{"formula": "cubic Sc3PbC", "sg": "Pm-3m", "xc": "PBE", "Poisson's ratio (Hill)": 0.187, "isotropic aggregate V_P [km/s]": 5.684, "aggregate shear-wave velocity V_S [km/s]": 3.528, "Debye temperature (elastic) [K]": 434.6}
{"formula": "monoclinic Y6AlN7", "sg": "C2/m", "xc": "PBE", "remark": "doubtful", "electron effective mass m* [m0]": 0.22}
{"formula": "trigonal tin dioxide", "sg": "P3121", "case": "-0.5% isotropic strain within the (10-10) plane", "xc": "PBEsol", "V/N [Å3/atom]": 16.8, "experiment": "unstrained SnO2 (P42/mnm): volume 11.97 Å³/atom (diffraction)"}
{"formula": "monoclinic TaVO5", "sg": "Pm", "case": "pressurized to 6 GPa", "xc": "GW (G₀W₀@PBE)", "theoretical minimum direct band gap [eV]": 2.691}
{"formula": "Pb2Si4As3P3", "case": "sheet", "xc": "PBE", "remark": "doubtful", "E_vac − E_VBM [eV]": 5.25}
{"formula": "orthorhombic B4N3P", "sg": "Pmm2", "xc": "HSE06", "theoretical minimum direct band gap [eV]": 2.236}
{"formula": "trigonal TiTaC", "sg": "P3m1", "xc": "PBE", "minimum optical phonon frequency ω_min at the Γ point (imaginary modes negative) [1/cm]": 161.3}
{"formula": "cubic tantalum arsenide", "sg": "Fm-3m", "xc": "PBEsol", "V/N [Å3/atom]": 17.7}
{"formula": "cubic Rb2KCrF6", "case": "in the Rb2AgCrF6 lattice", "xc": "SevenNet-l3i5 (machine-learned potential)", "modulus of rigidity (Hill average) [GPa]": 17.98, "E_Hill [GPa]": 48.02, "elastic constant C11 [GPa]": 103.9, "elastic constant C12 [GPa]": 21.13, "elastic constant C44 [GPa]": 9.48}
{"formula": "hexagonal Ca3ZnO4", "sg": "P-6m2", "xc": "rigid-ion Morse (force field)", "V/N [Å3/atom]": 15.6}
{"formula": "B1 silver chloride", "xc": "PBEsol", "electron effective mass m* [m0]": 0.25, "experiment": "electron mass 0.43 m_e"}
{"formula": "CdZn2In2O6", "sg": "R3m", "xc": "PBE", "theoretical energy band gap [eV]": 0.33}
{"formula": "hexagonal WSiC2", "sg": "P63mc", "case": "-3.6% isotropic strain within the (10-10) plane", "xc": "PET-MAD-S 1.6 (machine-learned potential)", "elastic strain energy [meV atom⁻¹]": 45.05, "⟨σ_∥⟩ (tension positive) [GPa]": -17.49}
{"formula": "trigonal AlBN2", "sg": "P3m1", "case": "-3% isotropic strain within the (0001) plane", "xc": "r²SCAN", "electron effective mass m* [m0]": 1.00}
{"formula": "NiSi", "sg": "P63/mmc", "case": "started as wurtzite", "xc": "TPSS", "DOS near E_F (about ±0.2 eV) [states/eV per atom]": 0.502, "average Fermi velocity [10⁵ m/s]": 7.012}
{"formula": "MgZn6O7", "sg": "C2/m", "xc": "PBE", "theoretical energy band gap [eV]": 1.36}
{"formula": "rhombohedral CrFeO3", "sg": "R-3", "case": "-2.4% strain applied along the [0001] axis", "xc": "PBE", "average strain perpendicular to the loading direction [%]": 0.686}
{"formula": "TaNbCN", "sg": "R3m", "xc": "r²SCAN", "DOS near E_F (about ±0.2 eV) [states/eV per atom]": 0.271, "average Fermi velocity [10⁵ m/s]": 8.105}
{"formula": "trigonal Cd2FeClBr5", "sg": "P3m1", "case": "-1.5% isotropic strain within the (0001) plane", "xc": "rVV10", "DOS near E_F (about ±0.2 eV) [states/eV per atom]": 0.377, "spin polarization ratio near the Fermi energy [%]": -100, "max. atomic spin moment m_s [μ_B]": 3.483, "elastic strain energy [meV atom⁻¹]": 2.441, "⟨σ_∥⟩ (tension positive) [GPa]": -1.003}
{"formula": "monoclinic ordered Zr0.5Ti0.5N", "sg": "Cm", "xc": "r²SCAN", "ΔE_f [eV per atom]": -1.93}
{"formula": "monoclinic WMo4As3P2", "sg": "Cm", "case": "-2% isotropic strain within the (010) plane", "xc": "SevenNet-0 (machine-learned potential)", "V/N [Å3/atom]": 15.8}
{"formula": "monoclinic SnSi5C2Ge4", "sg": "Cm", "case": "+2.4% strain applied along the [100] axis", "xc": "PBEsol", "theoretical energy band gap [eV]": 0.00}
{"formula": "rocksalt sodium hydride", "case": "+1% isotropic strain within the (001) plane", "xc": "SevenNet-0 (machine-learned potential)", "V/N [Å3/atom]": 14.2, "experiment": "unstrained NaH (Fm-3m): volume 14.53 Å³/atom (diffraction)"}
{"formula": "WSeTe", "sg": "Cm", "xc": "rVV10", "reciprocal of the direction-averaged inverse hole effective mass [m0]": 1.196}
{"formula": "InSbTe3", "sg": "Immm", "case": "on the lattice of BiSbTe3", "xc": "PBE", "mean nearest-neighbour distance [angstrom]": 3.112, "mean In-site bond distance (CN = 6) [angstrom]": 3.194}
{"formula": "BiNbO4", "sg": "Cmmm", "xc": "PBE", "remark": "without LO-TO splitting", "highest-frequency Γ mode without LO–TO splitting [1/cm]": 714, "experiment": "BiNbO4 (Pnna): highest zone-centre phonon 894 cm⁻¹ (powder, Raman scattering at room temperature)"}
{"formula": "monoclinic KNi2F6", "sg": "C2/c", "xc": "PBE+U", "theoretical band gap on the k-point mesh, which may exceed the true gap (0 if below 0.1 eV) [eV]": 1.59}
{"formula": "hexagonal lanthana", "sg": "P6/mmm", "case": "P-62m symmetry prior to optimization", "xc": "GW (G₀W₀@PBE)", "theoretical minimum direct band gap [eV]": 2.985, "experiment": "La2O3 (C-form, Ia-3): optical gap 5.6 eV (film, onset of strong absorption, UV absorption edge)"}
{"formula": "monoclinic Ba2BiTaO6", "xc": "MACE-MPA-0 (machine-learned potential)", "bulk elastic modulus [GPa]": 129}
{"formula": "BeY2As2Te", "sg": "P-6m2", "xc": "HSE06", "theoretical energy band gap [eV]": 1.40}
{"formula": "monoclinic Hf2Ti3CN4", "sg": "C2/m", "case": "+2% isotropic strain within the (100) plane", "xc": "PET-OMat-S (machine-learned potential)", "V/N [Å3/atom]": 11.0}
{"formula": "trigonal Y2Bi2SbCl", "sg": "P3m1", "xc": "PBE+D3(BJ)", "ΔE_f [eV per atom]": -0.59}